Crystal & Space group & Case & Theory & Remark & Result & experiment \\
\hline
monoclinic Pb$_3$SnTe$_4$ & C2/m & +1% (001) biaxial strain & r²SCAN & - & maximum distance from Te to its first-shell neighbors 3.294 Å; out-of-plane strain ε$_⊥$ for the (001) orientation -0.632 % & - \\
monoclinic Mg$_2$Ni$_2$Si$_3$ & C2/m & at 4 gigapascals & r²SCAN & - & density of states within about 0.2 eV of the Fermi energy 0.272 states/eV per atom & - \\
hexagonal NW & P6$_3$/mmc & - & r²SCAN & - & atomic volume 10 Å³ per atom & NW (P-6m2): volume 10.23 Å³/atom (diffraction) \\
rhombohedral Hg$_3$SnTe$_5$Zn & R3m & - & LDA & - & ΔE$_f$ -0.2 eV/atom & - \\
HgZn4As3 & R-3m & on the lattice of NaZn4As3 & r²SCAN & - & density of states within about 0.2 eV of the Fermi energy 0.260 states/eV per atom & - \\
trigonal Co$_6$Pt$_3$Rh & P3m1 & - & GGA-PBEsol & - & ΔE$_f$ 0.0 eV/atom & - \\
tetragonal NO$_2$PbTa & P4mm & - & GGA-PBEsol & - & softest optical mode frequency at q = 0 (negative if unstable) -75.96 cm⁻¹; mean high-frequency relative permittivity 8.727; isotropically averaged refractive index n(λ → ∞) 2.954 & - \\
hexagonal Lu$_3$Sb$_2$Te & P6$_3$/mmc & - & r²SCAN & - & ΔE$_f$ -1.3 eV/atom & - \\
monoclinic HfMo$_4$O$_{16}$Zr & Pm & +1.6% (001) biaxial strain & HSE & - & calculated electronic band gap 4.7 eV & - \\
monoclinic C$_6$H$_2$Cl$_4$ & P2$_1$/c & - & rVV10 & - & atomic volume 16 Å³ per atom & volume 16.13 Å³/atom (295 K, diffraction) \\
Cu4ZnCdAl2Te8 & Amm2 & -0.5% biaxial strain in the (001) plane & GGA-PBEsol & - & density of states within about 0.4 eV of the Fermi energy 0.436 states/eV per atom; E$_{strained}$ − E$_{unstrained}$ 0.097 meV atom⁻¹; mean biaxial stress (tension positive) -0.227 GPa & - \\
defect chalcopyrite Ga$_2$HgSe$_4$ & I$\bar{4}$ & uniaxial [001] strain of +1% & HSE06@PBE & - & calculated min. direct gap 1.765 eV & unstrained Ga2HgSe4 (thiogallate, I-4): smallest direct gap 1.95 eV (300 K, optical) \\
monoclinic Li$_6$N$_8$NbSr$_4$Ta & C2 & - & GGA-PBEsol & - & effective mass of electrons 0.55 m_e & - \\
monoclinic Ag$_2$Li$_2$MoO$_4$ & C2/m & - & r²SCAN & - & atomic volume 12 Å³ per atom & - \\
C22H12N2O2S & P-1 & at 4 GPa & r2SCAN+D3(BJ) & doubtful: the cell isn't fully relaxed & softest optical mode frequency at q = 0 (negative if unstable) 54.97 cm⁻¹ & - \\
MgBeZn2S4 & I-42m & - & MACE-MPA-0 (machine-learned potential) & - & elastic stiffness c44 46.55 GPa; Hill-averaged Poisson ratio 0.303; aggregate compressional wave velocity V$_P$ 6.020 km s⁻¹; v$_t$ (polycrystal) 3.198 km s⁻¹; θ$_D$ from elastic constants 397.4 K & - \\
trigonal CoMn$_2$Ni$_3$ & P3m1 & - & GGA-PBEsol & - & ΔE$_f$ 0.0 eV/atom & - \\
MgZnO2 & P3m1 & - & GGA-PBEsol & - & ΔE$_f$ -2.1 eV/atom & - \\
rhombohedral Cr$_6$Fe$_7$ & R$\bar{3}$m & +2% (0001) biaxial strain & GGA-PBEsol & doubtful & atomic volume 11 Å³ per atom & - \\
rhombohedral AlAsIn$_4$Sb$_4$ & R3m & - & GGA-PBEsol & - & ΔE$_f$ -0.1 eV/atom & - \\
monoclinic Li$_2$MgNa$_2$Te$_4$Zn & Cm & +3.6% strain along [010], no Poisson relaxation & r2SCAN+rVV10 & - & effective mass of electrons 0.20 m_e & - \\
CO$_2$-III & - & +1.5% (010) biaxial strain & rVV10 & without LO-TO splitting & top zone-centre optical mode 2293 cm⁻¹ & CO2 (alpha-CO2 (cubic), Pa-3): highest zone-centre phonon 2344 cm⁻¹ (film, 65 K, infrared transmission spectroscopy) \\
WIr2Co & Cmcm & - & MACE-MPA-0 (machine-learned potential) & without LO-TO splitting & top zone-centre optical mode 240 cm⁻¹ & - \\
Hf2Ti2MoIr3 & I-4m2 & +0.5% biaxial strain in the (001) plane & r²SCAN & doubtful: the average over energy may be far from the value at the Fermi level itself, and can even change the other way & density of states within about 0.2 eV of the Fermi energy 0.434 states/eV per atom & - \\
orthorhombic Cu$_2$InSn & Cmmm & - & LAK & - & density of states within about 0.2 eV of the Fermi energy 0.306 states/eV per atom; mean magnitude of the group velocity on the Fermi surface 11.14 10⁵ m/s & - \\
monoclinic S$_8$Sn$_2$TaZr & P2/m & - & HSE06+D3(BJ) & doubtful: it includes the strain energy of another functional's geometry & ΔE$_f$ -1.0 eV/atom & - \\
CoCu3 & Pm-3m & spins parallel & GGA-PBEsol & - & atomic volume 11 Å³ per atom & - \\
hexagonal BRu$_6$Si$_2$ & P$\bar{6}$2m & - & GGA-PBEsol & - & softest optical mode frequency at q = 0 (negative if unstable) 104.9 cm⁻¹ & - \\
trigonal Hf$_4$S$_3$Se$_7$Sn & P3m1 & - & LAK & - & calculated min. direct gap 1.594 eV & - \\
tetragonal CrNi$_9$Sc$_2$ & P4/mmm & uniaxial [001] strain of +1.5% & BEEF-vdW & - & calculated electronic band gap 0.0 eV & - \\
monoclinic AlCdInS$_2$Te$_2$ & C2 & - & PBEsol+D3(BJ) & - & atomic volume 27 Å³ per atom & - \\
cubic Pb$_2$Rh & Fm$\bar{3}$m & - & r²SCAN & - & atomic volume 24 Å³ per atom & Pb2Rh (I4/mcm): volume 21.64 Å³/atom (diffraction) \\